DFT results

MoSSe (space group Pnma), neutral vacant S site (Va_S), 24 atoms per supercell by HSE06@PBE => calculated largest gap near EF 0.703 eV, calculated E_gap (HOMO-LUMO) 0.703 eV [expt.: MoSSe (P3m1): optical gap 1.78 eV (film, 1 layer, 0 K, photoluminescence of the neutral exciton)]
MnP-type nickel germanide(001) surface, 5.7 Å thick film by PET-OMat-S (machine-learned potential) => surface formation energy 1.2 J/m^2
HfZrN₂ (space group C2/m) by GGA-PBE => formation enthalpy -1.7 eV per atom
Ge2Sb2SeS4 (space group Cm) by DFT-LDA => mean atomic volume 22 A^3/atom